## Pa2OsSi2 in Immm
r2SCAN results
principal component of the electric field gradient at the osmium site: 9.91 ×10²¹ V/m²
osmium electric field gradient (EFG) asymmetry parameter: 0.48
magnitude of the Os quadrupole coupling constant: 206 MHz
frequency of the uppermost Os NQR line: 107 MHz

## Ba3MgGa in Cmcm
r²SCAN+rVV10 results
universal anisotropy factor AU: 0.46

## Sr2CmOsO6 in P21/c, No. 14, 189Os Mössbauer spectroscopy
r2SCAN results
signed quadrupole coupling constant (QCC) of Os: 1.12 mm/s
principal component of the electric field gradient at the osmium site: 1.57 ×10²¹ V/m²
osmium electric field gradient (EFG) asymmetry parameter: 0.48

## In2(CN2)3 in R-3c, No. 167, T = 600 K
r2SCAN results
lattice thermal conductivity (kL): 3.7 W/(m K)
lattice thermal conductivity κ_pure of isotopically pure material: 3.8 W/(m K)
lattice thermal conductivity of a polycrystal with 100 nm grains: 2.9 W/(m K)
lattice thermal diffusivity: 1.6 mm²/s
heat-capacity-weighted anharmonic linewidth (% of frequency): 5.9

## MnIr4CuGa2 in P4/mmm
r²SCAN+SOC results
orbital magnetic moment of manganese with spins along the b axis: 0.066 μ_B
orbital magnetic moment of iridium with spins along the b axis: -0.014 μ_B
Ir orbital moment for magnetization along the c axis: -0.010 μ_B

## Si, In_Si-Sn_Si
r2SCAN results
remark: at or just beyond a band edge in HSE06
(1+/0) thermodynamic transition level above the valence band edge: -0.10 eV

## Y9Mg4Ir in P63/mmc, No. 194, 193Ir Mössbauer spectroscopy
r2SCAN results
Ir quadrupole splitting: 6.22 mm/s
principal component of the electric field gradient at the iridium site: 40.3 ×10²¹ V/m²
iridium electric field gradient (EFG) asymmetry parameter: 0.00

## Mn5Si3-type V5Si3
r²SCAN+SOC results
MCA constant: 0.023 MJ/m³
magnetic anisotropy ΔE: 0.0050 meV per magnetic atom

## C28H24CoN4O10 in P-1, No. 2
r²SCAN+rVV10 shifted to the HSE06 gap results
Abbe number: 12

## Ba2TmNbO6 in Fm-3m, No. 225, Mg_Tm defect, under the most favorable growth conditions for the defect
r²SCAN with HSE06 band edges results
remark: further charges may be stable
E_form (EF at midgap): -0.32 eV

## cubic iridium (111) deposited on cubic SiC2N4 (111)
r²SCAN+rVV10 results
remark: this method failed a lab check: work of separation
work of separation W_sep: 0.97 J/m^2

## chalcopyrite CuInTe2, r2SCAN+rVV10 optimized structure
G0W0@r²SCAN, plus r²SCAN's shift by spin-orbit coupling results
calculated smallest direct band-gap energy Eg,dir: 0.78 eV
experiment: band gap 1.0 eV

## Ca2Pt3AuGa4 in P-4m2, No. 115, 197Au Mössbauer spectroscopy
r2SCAN results
Au quadrupole splitting: 1.77 mm/s
principal component of the electric field gradient at the gold site: 16.7 ×10²¹ V/m²
gold electric field gradient (EFG) asymmetry parameter: 0.00

## ordered Ba0.5Sr0.5AgTeF in P4mm, No. 99, K_Ba defect, under the most favorable growth conditions for the defect
r²SCAN with HSE06 band edges results
E_form (EF at midgap): -0.37 eV

## SrBi2OsO8 in Cmmm, No. 65
r²SCAN shifted to the HSE06 gap+SOC results
optical absorption coefficient for vertical transitions at a wavelength of 589 nm: 24 per μm

## Cu2SiTe3 in Cc, No. 9, Mn_Cu defect, 4a site (0.01, 0.25, 0.5), most favorable growth conditions for the defect
r²SCAN+rVV10 with HSE06 band edges results
E_form (EF at midgap): 0.98 eV

## CaMnOS in Pnma, No. 62
r²SCAN+SOC results
MCA constant: 0.0099 MJ/m³
magnetic anisotropy ΔE: 0.0045 meV per magnetic atom

## BaSi4O9 in P-6c2, No. 188, Ba_i defect, under the most favorable growth conditions for the defect
r²SCAN with HSE06 band edges results
remark: further charges may be stable
E_form (EF at midgap): 1.38 eV

## HfMn4Ga in F-43m, No. 216
r2SCAN results
asymptotic Curie temperature: -1540 K

## In10Te90 glass (at.%)
r²SCAN+rVV10 results
formation energy per atom: 0.005 eV per atom

## YAP (YAlO3), Si_Al defect, under the most favorable growth conditions for the defect
r²SCAN with HSE06 band edges results
E_form (EF at midgap): 0.54 eV

## Ba4Zn3F14 in P-62m
r2SCAN results
largest electro-optic tensor element rij: 0.06 pm/V
max. electro-optic FOM (n³r): 0.24 pm/V

## orthorhombic yttrium monosilicide (010) deposited on monoclinic boron carbide (010)
r²SCAN+rVV10 results
remark: this method failed a lab check: work of separation
work of separation W_sep: 2.43 J/m^2

## La7Ir2Te2 in Imm2, No. 44
r2SCAN results
principal component of the electric field gradient at the iridium site: 24.8 ×10²¹ V/m²
iridium electric field gradient (EFG) asymmetry parameter: 0.57
magnitude of the Ir quadrupole coupling constant: 489 MHz
frequency of the uppermost Ir NQR line: 258 MHz

## scheelite LuVO4, Cl_O defect, under the most favorable growth conditions for the defect
r²SCAN with HSE06 band edges results
remark: further charges may be stable
E_form (EF at midgap): 0.95 eV

## PaTiO4 in P2/c, No. 13
r²SCAN shifted to the HSE06 gap results
index of refraction at 589 nm: 1.87

## Y3PtAl3Si2 in P-62m, No. 189
r2SCAN results
principal component of the electric field gradient at the platinum site: 0.28 ×10²¹ V/m²
platinum electric field gradient (EFG) asymmetry parameter: 0.00

## CrGeOS in P1, No. 1
r2SCAN results
effective mass of electrons at an angle of 10° to the crystallographic c axis: 0.47 m_0
electron m* at 10° relative to the a axis: 1.1 m_0
effective electron mass at 3° to the b* axis: 4.6 m_0

## CoNi12Sb3 in P4/mmm, No. 123
r2SCAN results
cobalt electric field gradient (EFG) asymmetry parameter: 0.00

## B19 MoPt, neutral Vac_Pt defect, μ_Pt at the Pt-rich limit
r2SCAN results
remark: ends as Mo on Pt's site, 4.8 Å from a vacancy of Mo
ΔM_tot: 0.0 μ_B

## La2AuGe in P21/m, No. 11
r2SCAN results
principal component of the electric field gradient at the gold site: 27.8 ×10²¹ V/m²
gold electric field gradient (EFG) asymmetry parameter: 0.58
magnitude of the Au quadrupole coupling constant: 367 MHz
frequency of the uppermost Au NQR line: 194 MHz

## In5Bi in C2/m, No. 12
r2SCAN results
energy above the convex hull: 54 meV/atom